tetragonal Cd3SSe2 in I4/mmm, No. 139 was studied in optB88-vdW, where its near-Fermi-level density of states (DOS, window half-width ≈ 0.2 eV) equals 0.244 states/eV per atom.

rock salt CsCl was studied in r2SCAN, where its mean atomic volume equals 42.9 Å³ per atom. Experimentally, CsCl (Fm-3m) has a volume of 43.24 Å³/atom (diffraction).

orthorhombic ordered Zr0.5Ti0.5Ge in Pmmn, No. 59 was studied in rev-vdW-DF2, where its near-Fermi-level density of states (DOS, window half-width ≈ 0.4 eV) equals 0.462 states/eV per atom.

VCoSi in F-43m (-2% biaxial strain in the (001) plane) was studied in PBE, where its mean atomic volume equals 13.0 Å³ per atom. When unstrained VCoSi (Pnma) is measured, the volume is 12.23 Å³/atom (293 K, diffraction).

Within PBEsol, monoclinic In3Ga2AlAs6 in Cm, No. 8 is found to have a mean atomic volume of 25.4 Å³ per atom.

Within PBE, tetragonal Lu2NiB2 in P4/mbm, No. 127 is found to have a largest on-site spin moment of 0.000 μ_B.

Within PET-OMat-S (machine-learned potential), trigonal RuCoNiSi6 in P3m1, No. 156 ((10-10) in-plane biaxial strain of +0.5%) is found to have a mean atomic volume of 13.8 Å³ per atom.

Within PET-OMat-S (machine-learned potential), orthorhombic HfZr2Se6 in Immm, No. 71 is found to have a mean atomic volume of 23.7 Å³ per atom.

Within LAK, tetragonal rutile SnO2 (+1.6% [001] uniaxial strain) is found to have a mean atomic volume of 12.4 Å³ per atom. Experiment gives unstrained SnO2 (P42/mnm) a volume of 11.97 Å³/atom (diffraction).

Within PBE, triclinic NaHZnP2O7 in P-1, No. 2 is found to have an E_form of -1.98 eV/atom.

Within PBEsol, tetragonal Y2O3 in P42/mcm, No. 132 is found to have an E_form of -3.35 eV/atom. In the lab, Y2O3 (Ia-3) shows a formation enthalpy of -1905.3 kJ/mol (298 K).

Within r²SCAN+SOC, monoclinic Nb2TiWO8 in Cm, No. 8 is found to have a computed energy gap of 0.00 eV.

Within PET-OMat-S (machine-learned potential), trigonal AgInOS in P3m1, No. 156 (under an applied pressure of 4 GPa) is found to have a mean atomic volume of 19.2 Å³ per atom.

Within PET-OMat-S (machine-learned potential), trigonal MgSn2SSe2 in P-3m1, No. 164 is found to have a mean atomic volume of 24.7 Å³ per atom.

tetragonal SiS2 was studied in LDA, where its E_form equals -0.74 eV/atom. In experiments on SiS2 (Ibam), the formation enthalpy is -250.6 kJ/mol (298 K).

Within PBEsol, orthorhombic AgGaTe2 in Fdd2, No. 43 is found to have a mean atomic volume of 29.8 Å³ per atom. Measurements on AgGaTe2 (I-42d) find a volume of 29.51 Å³/atom (diffraction).